Computed values

Cu₂GaZr (P6₃/mmc), lattice fixed to that of ZrCu₂Sn | PBEsol | basal-plane ρ_e-ph at 300 K 45.21 micro-ohm cm | ρ_ph(300 K) along c 65.79 micro-ohm cm | λ_ep 0.516 | electronic mean free path ℓ at 300 K 3.646 nm
LiCuAl2S4 (I-4) | LDA | static relative permittivity 7.7
ordered Cs₀.₅RbNa₁.₅Sb (R3̄m) | r2SCAN | computed band gap 0.79 eV
Al₂As₆BGa₃ (P3m1) | PBEsol | volume per atom 21.2 Å3/atom
CSe (Pnma), at 1 GPa | r²SCAN+D3(BJ) (remark: doubtful) | lattice parameter c 3.932 Å
Hf₂MoSe₈Zr (C2/m) | BEEF-vdW (remark: not the ground state; doubtful: it includes the strain energy of another functional's geometry) | formation energy per atom -1.02 eV atom⁻¹
rubidium hexafluorotantalate(V) (Fm3̄m), [111] axis strained uniaxially by +1% | PBEsol (remark: doubtful: two programs disagree under PBEsol) | softest optical mode frequency at q = 0 (negative if unstable) 19.01 cm⁻¹
CrNb₆ (C2/m), [100] axis strained uniaxially by -1% | GFN1-xTB (tight binding) | elastic strain energy 0.528 meV atom⁻¹ | uniaxial stress (tension positive) -0.951 GPa
C₄NbTi₄ (I4/m) | vdW-DF3-opt2 | mean density of states in a window of roughly ±0.2 eV centred on E_F 0.427 states/eV per atom
Cd₅S₃SeTe₂Zn (Cm), -1% biaxial strain parallel to (010) | HSE06 | computed band gap 1.46 eV
ordered AsSbS₁.₅Se₁.₅ (R3m) | LDA (remark: doubtful: it includes the strain energy of another functional's geometry) | formation energy per atom -0.20 eV atom⁻¹
Pd2Cu2InSn (I4mm) | vdW-DF2 | volume per atom 19.3 Å3/atom
zirconium(III) nitride (P6̄2m) | LDA | formation energy per atom -1.83 eV atom⁻¹ [measured: ZrN (Fm-3m): formation enthalpy = -1.894 eV/atom (298 K)]
Ge₂La₂TaZr (Immm), lattice fixed to that of La₂HfZrGe₂ | r2SCAN | mean density of states in a window of roughly ±0.2 eV centred on E_F 1.271 states/eV per atom
BiS₅SbSn₂ (R3m) | r²SCAN+rVV10 | formation energy per atom -0.41 eV atom⁻¹
CrSb₄W (I422) | HSE06 | mean density of states in a window of roughly ±0.4 eV centred on E_F 0.454 states/eV per atom | DOS spin polarization near E_F 7.33 % | max. atomic spin moment m_s 3.684 μ_B | CrSb₂–WSb₂ mixing energy (I4/mcm endmembers as reference) -9.707 meV atom⁻¹
chalcopyrite AgGaSe2 (I-42d), at 1.5 GPa | r2SCAN | volume per atom 24.3 Å3/atom [measured: AgGaSe2 (I-42d) at ambient pressure: volume = 24.42 Å³/atom (diffraction)]
CsHgNaSe₂ (I4̄m2) | vdW-DF-C09 | Debye temperature (elastic) 164.9 K
ordered ZrTiGe₀.₅Si₀.₅ (P4mm), +2% biaxial strain parallel to (001) | HSE06 | volume per atom 18.2 Å3/atom
AuNiS₂ (R3̄m) | r2SCAN | softest optical mode frequency at q = 0 (negative if unstable) 85.53 cm⁻¹
Li3AgSr4As4 (I-42m) | PBE0 (remark: doubtful: it includes the strain energy of another functional's geometry) | LiSrAs–AgSrAs mixing energy (P4/nmm endmembers as reference) -5.613 meV atom⁻¹
ordered In₀.₅Al₀.₅P₀.₇₅As₀.₂₅ (Pmm2) | PBEsol | formation energy per atom -0.35 eV atom⁻¹
AlMgY (P6̄2m) | LAK | volume per atom 23.6 Å3/atom
BiCuS₃Sr (Cmcm) | PBEsol | static relative permittivity 33.8
CdMn₂O₆Sn (R3), lattice fixed to that of ZnMn₂SnO₆ | LDA | net spin moment 0.79 μB/atom
CaO₈TeZr₂ (Cmmm) | PBEsol | bulk modulus 176 GPa
AuGaNi₂ (P4/mmm), +1.2% biaxial strain parallel to (001) | r²SCAN+rVV10 | computed band gap 0.00 eV
Rb3CdH5 (I4/mcm), +2.4% biaxial strain in the (001) plane | PBEsol | elastic strain energy 1.725 meV atom⁻¹ | average in-plane stress (tensile positive) 0.538 GPa
AsLi₂O₄Tl (I4̄2m) | PBEsol | softest optical mode frequency at q = 0 (negative if unstable) 74.87 cm⁻¹ | relative permittivity ε_r (electronic contribution, averaged over directions) 4.152 | n_∞ (orientational average) 2.038 | birefringence (n_e − n_o) -0.017
CN₂TiV₂ (Cm) | r2SCAN | volume per atom 9.1 Å3/atom
Ag₂CuZn (P4mm) | r²SCAN+rVV10 | volume per atom 14.6 Å3/atom
Ag2CdGeS2Se2 (Fmm2) | optB86b-vdW (remark: doubtful: it includes the strain energy of another functional's geometry) | formation energy per atom -0.31 eV atom⁻¹